DFT results

| compound | symmetry | method | cell volume per atom [Å^3/atom] | measured |
|---|---|---|---|---|
| hcp Y | - | MACE-MPA-0 (machine-learned potential) | 32.4 | volume = 33.01 Å³/atom (diffraction) |
| ZnMn2GeO6 | R3 | DFT-r2SCAN | 10.0 | - |